r2SCAN+U predicts that orthorhombic Mn3ClF5 (Cmmm) has a magnetic moment of 0.00 μB per atom.
the study of adsorption in HSE06+D4 (starting from r2SCAN's structures) predicts that the (010) orthorhombic Pr2Pt3 surface (Cmce) has a H adsorption energy (HSE06+D4) of -0.75 eV, an energy of adsorption of CO from the D4-corrected HSE06 hybrid functional of -1.86 eV and an E_ads(H) − E_ads(CO) (HSE06+D4) of 1.11 eV.
r2SCAN+rVV10 gives GdTaO4 (P2/c) a volume per atom of 12.5 Å^3/atom. In experiments on it, the volume is 12.61 Å³/atom (diffraction).
r²SCAN gives the (101) tetragonal Fe4Pt surface (I4/m) a work function φ of 4.03 eV.
RPBE gives the (0001) trigonal Pt3Bi4Te2 surface (P31m) a hydrogen adsorption energy calculated with the RPBE functional of 0.58 eV, an OH adsorption energy (RPBE) of 0.60 eV and a ΔE_H* − ΔE_OH* from RPBE of -0.01 eV.
r2SCAN+rVV10 gives orthorhombic yttrium scandate (Pnma) an elongation of the Wulff shape of 1.03, a Wulff shape flatness of 1.03, a relative area of the most exposed facet family in the Wulff construction of 60 %, an average surface energy of the equilibrium crystal shape of 1.613 J/m2, a formation energy of a 5 nm nanoparticle of -3.760 eV atom⁻¹ and an equilibrium morphology sphericity of 0.93.
r²SCAN predicts that the (10-17) surface of La2IrCu3 (R-3m) has a work function φ of 2.75 eV.
a learned potential (on structures that it relaxed and DFT didn't) gives tetragonal Li2HgSiSe4 (I-42m) (ion: Li, by: vacancy, directions: 1) an Em(V_Li) along the lowest-barrier path (MLIP) of 0.55 eV.
r²SCAN predicts that triclinic Sc17Ir6VO36 (P1) has a K0 of 198 GPa.
r²SCAN predicts that L12 Ni3Pt has a largest local moment of 0.90 μB, a saturation magnetization of 0.70 T, a modulus of the electron spin polarization P(EF) of 76 % and an energy gain of the FM state over the most stable alternative spin configuration of 82 meV per magnetic atom. In experiments on Ni3Pt (Pm-3m), the saturation moment per atom is 0.415 μB (Cu3Au type, 0 K, ordered state).
r²SCAN predicts that ZrIrZn (Cmcm) has a K0 of 172 GPa.
the study of doping limits (r2SCAN, against HSE06's band edges) gives n = 2 Ruddlesden–Popper Sr3Ti2O7 an n-type doping limit below the conduction band minimum of -1.34 eV and a p-type doping limit above the VBM of 1.29 eV.